DFT results

Compound	Space group	System	Theory	Remark	Result	lab value
cobalt aluminum oxide spinel	-	gallium replacing cobalt, site fraction 1/8	DFT (r2SCAN)	doubtful: the moment doesn't fit the electron count, so bands are partly filled on this k-mesh	cell spin magnetic moment 2.6 Bohr magnetons; maximum site-projected spin moment 2.381 Bohr magnetons	-
PTe₂TiZr	C2/m	-	SevenNet-l3i5 (machine-learned potential)	doubtful: it includes the strain energy of another functional's geometry	ΔHf -1.00 eV/atom	-
PdPtSi₂	Pmn2₁	(100) surface, thickness t = 7.1 Å	DFT (PBE)	-	workfunction 4.73 eV	-
ordered Ga₀.₅Al₀.₅P₀.₈₇₅As₀.₁₂₅	P3m1	-	HSE06@PBE	-	theoretical largest energy gap near the Fermi level 1.835 eV; theoretical E_LUMO − E_HOMO 1.835 eV	-
Co₂FeIn₂NiZr₄	Amm2	-	DFT (PBE)	-	near-Fermi-level density of states (DOS, window half-width ≈ 0.4 eV) 0.945 states/eV per atom; mixing enthalpy with respect to Cmmm Zr₂CoNiIn and Cmmm Zr₂CoFeIn 22.61 meV per atom	-
D019 MgCd3	P63/mmc	-	PET-OMat-S (machine-learned potential)	-	volume 22.0 Å³/atom	volume = 21.22 Å³/atom (diffraction)
InAlN2	P3m1	O substituting for N (site 4 of 6), 1 in 18	DFT (PBE)	-	lattice constant a 3.337 angstrom; lattice constant c 16.58 angstrom; average distance from the dopant site to its 4 nearest neighbors 2.195 angstrom; volumetric strain based on volume per atom 0.450 %	-
Ge₂Si₂TiV	F222	(110) surface, thickness t = 6.2 Å	DFT (PBEsol)	-	specific surface energy 1.89 J m⁻²	-
hexagonal-diamond germanium	-	(112̄0) surface, H-capped slab of thickness 6.1 Å	hybrid DFT (HSE06)	-	electron affinity χ 2.80 eV	-
Al₅GaN₆	P3m1	-	HSE03	-	theoretical largest energy gap near the Fermi level 4.575 eV; theoretical E_LUMO − E_HOMO 4.575 eV	-
wurtzite Si₀.₅Ge₀.₅	-	(101̄0) surface, H-capped slab of thickness 6.8 Å	DFT (PBEsol)	-	γ (relative to bulk and molecular H₂) 0.238 J m⁻²	-
C₂MoSi	P4̄m2	neutral interstitial fluorine atom, (001) biaxial strain ε = +1% (indexed on the ordered crystal's axes), 32 atoms per cell	DFT (PBE)	-	near-Fermi-level density of states (DOS, window half-width ≈ 0.4 eV) 0.636 states/eV per atom	-